- ordered Zr0.5Ti0.5O2 (P2/c), (001) slab, 12.7 Å thin film: r²SCAN calculated VBM–CBM gap 2.64 eV [experiment: bulk Zr0.5Ti0.5O2 (alloy, Pbcn): band gap = 3.65 eV (diffuse reflectance at room temperature)]